Calculations on ScGa2AlO6 (R-3, #148) (R-3 site ordering, fraction of unlike pairs = 100%) with HSE03 yield a theoretical band gap of 5.09 eV.
Calculations on cubic CsO4Cl (F-43m) with DFT-HSE06 yield a theoretical band gap of 7.06 eV.
With HSE06@PBE, we obtain for Rb2FBr (P4/mbm, #127) a theoretical band gap of 4.68 eV.
With rev-vdW-DF2, we obtain for SrMn2As2 (P-3m1) (remark: not the ground state) a theoretical band gap of 0.00 eV.
With DFT-PBE, we obtain for Cs2Ge2Cl3Br3 (Cm, #8) (external pressure of 1 GPa) a theoretical band gap of 0.95 eV.
Measurements on WSSe (P3m1) find an optical gap of 1.9 eV (film, 1 layer, 0 K, photoluminescence). Calculations on WSSe (P-3m1, #164) ([11-20] axis strained uniaxially by +2%) with HSE06@PBE yield a theoretical band gap of 1.15 eV.
Calculations on InGaS2 (P-6m2, #187) (keeping the InGaSe2 lattice) with PBE0@PBE yield a theoretical band gap of 1.86 eV.
With DFT (LDA), we obtain for La2RuAlO6 (P4/mmm, #123) (external pressure of 4 GPa) a theoretical band gap of 0.00 eV.
With DFT-r2SCAN, we obtain for TaNSe (C2/m, #12) a theoretical band gap of 0.60 eV.
With DFT-PBE, we obtain for Mg2Zn3S4Se (R3m, #160) (+1.5% (0001) biaxial strain) a theoretical band gap of 1.78 eV.
With DFT-PBE, we obtain for Fe2CoMn (R3m, #160) (remark: doubtful) a theoretical band gap of 0.00 eV.
Calculations on CrTaS4 (P-6m2) (+3% biaxial strain in the (0001) plane) with DFT-PBE yield a theoretical band gap of 0.00 eV.